First-principles data

the InPd5P(201) surface (P4/mmm) was studied in r²SCAN, where its surface energy equals 1.53 J/m². Within r2SCAN+U, Cu15Mg8GeO32 (C2/m) (remark: the magnetic order is undecided) is found to have a largest local moment of 0.27 Bohr magnetons, a spontaneous magnetization of 0.02 T, a magnitude of the spin polarization at the Fermi level of 87 % and an energy by which FM order is favored over the best competing order of -0.4 meV per magnetic atom. Within r²SCAN, a neutral missing In atom in InTi2N (P63/mmc) (In-rich limit) is found to have a defect formation energy of 1.72 eV. Within r²SCAN, InWO4 (P2/c) (remark: the magnetic order is undecided) is found to have a net spin moment of 0.00 μB per atom. Within r2SCAN+rVV10, the WC-type MoP(11-22) surface is found to have a surface energy of 2.54 J/m². the ZnCu2Ni(111) surface (P4/mmm) (spin-unpolarized) was studied in r²SCAN, where its workfunction equals 4.84 eV. Within HSE06, Ba3Si4P6 (P21/m) is found to have a theoretical E_gap of 1.05 eV. Within r²SCAN, Al5CuZr2 (Pbam) is found to have a formation energy of -0.53 eV atom⁻¹. ULa6O12 (R-3) was studied in r²SCAN, where its static dielectric constant for point-charge screening equals 17.5. Within r²SCAN, the hexagonal GaP(11-20) surface is found to have a surface energy of 0.80 J/m². Experimentally, GaP (zinc-blende, F-43m) has a surface energy of 1.9 J/m² ((110) face). Within the study of adsorption in HSE06+D4 (starting from r2SCAN's structures), the (111) surface of Zr4Rh2N (Fd-3m) is found to have an energy change on hydrogen adsorption using the HSE06 hybrid functional with Grimme's D4 dispersion of -1.30 eV. NiScSi (Pnma) was studied in r2SCAN+rVV10, where its cell volume per atom equals 14.6 Å3/atom. In the lab, it shows a volume of 14.81 Å³/atom (diffraction). InMg2AgTe4 (I-42m) was studied in an optimally tuned hybrid with spin-orbit coupling, where its theoretical E_gap equals 2.33 eV. the Rh2MgSi(210) surface (Fm-3m) was studied in r²SCAN, where its surface energy equals 1.75 J/m². The (312) surface of CuAl7Ti8N16 (P-1) was studied in r²SCAN, where its surface energy equals 1.40 J/m². ZnAuSr2 (Amm2) was studied in r2SCAN+rVV10, where its formation energy equals -0.49 eV atom⁻¹.